Computed values

With rVV10, we obtain for ordered W0.5Mo0.5S2 in Cmm2 a calculated E_gap of 0.9 eV. Experimentally, W0.5Mo0.5S2 (alloy, P63/mmc) has a band gap of 1.4 eV (photoluminescence at ambient conditions).

With HSE06, we obtain for Sn2AgLa8 in C2/m a calculated E_gap of 0.0 eV.

With HSE06, we obtain for the (11-20) surface of MgLaPd4In2 in R-3m (6.8 Å film) a calculated E_gap of 0.0 eV.

With rev-vdW-DF2, we obtain for ordered In0.25Ga0.75Te0.25Se0.5S0.25 in Pm a calculated E_gap of 0.4 eV.

With HISS, we obtain for a (110)-oriented surface of FeMoTi2 in P4/mmm (8.5 Å thick film) a calculated E_gap of 0.0 eV.

Calculations on the (100) surface of MoCo3 in Pmmn (6.0 Å film) with r2SCAN+rVV10 (remark: doubtful) yield a calculated E_gap of 0.0 eV.

Calculations on Zn4AuCa5 in P4/mmm with r2SCAN+D3(BJ)-ATM yield a calculated E_gap of 0.0 eV.

Calculations on GaCoFeTi in F-43m with HISS yield a calculated E_gap of 1.5 eV.

Calculations on Li9Mg2CoO3 in P-3m1 with PBEsol+SOC yield a calculated E_gap of 0.0 eV.

With HSE06, we obtain for a (010)-oriented surface of Zn6AuPt2 in C2/m (3.8 Å thick film) a calculated E_gap of 0.0 eV.

With HSE06, we obtain for a (110)-oriented surface of ZrScN2 in P4/mmm (11.3 Å thick film) a calculated E_gap of 0.0 eV.

With vdW-DF2, we obtain for a (010) slab of Ir2Ta (t ≈ 12 Å, outermost Ir atoms replaced with Au) a calculated E_gap of 0.0 eV.

With PBEsol, we obtain for a (11-20) film of MgSc2Au4In (about 12 Å thick ({110} on the underlying cubic axes), with Sn for the outermost In) a calculated E_gap of 0.0 eV.

Calculations on ZrNi2Ge3 in I4/mmm with r2SCAN yield a calculated E_gap of 0.0 eV.

With PBEsol+D3(BJ), we obtain for a (010)-oriented surface of NaHClBr in Cm (8.8 Å thick film) a calculated E_gap of 4.5 eV.

Calculations on a (100)-oriented surface of HgZrS2 in C2/c (12.4 Å thick film) with r2SCAN (remark: doubtful) yield a calculated E_gap of 0.1 eV.

With r2SCAN, we obtain for a (110) slab of Pt2YCa (approximately 10 Å thick, indexed in the ordered unit cell, with Cd on the outermost Ca sites) a calculated E_gap of 0.0 eV.

With HISS, we obtain for a (101) slab of CaCl2 (t ≈ 14 Å, outermost Cl atoms replaced with F) a calculated E_gap of 6.5 eV.

With vdW-DF-cx, we obtain for inverse Heusler CoMn2Sb a calculated E_gap of 0.0 eV.

With vdW-DF-cx, we obtain for the (11-20) surface of Cd3S2Te in P3m1 (6.4 Å film) a calculated E_gap of 1.7 eV.

With HISS, we obtain for a (11-20)-oriented surface of K6AsBi in P-6m2 (8.9 Å thick film) a calculated E_gap of 0.2 eV.

With GAM, we obtain for a (010) slab of CuY2Te (ca. 11 Å thick, in the ordered crystal's own setting) a calculated E_gap of 0.0 eV.

With HSE12s, we obtain for a (110)-oriented surface of IrVNbTi in F-43m (13.1 Å thick film) a calculated E_gap of 0.0 eV.

Calculations on Rh2NdGe2 in I4/mmm with HSE06 yield a calculated E_gap of 0.0 eV.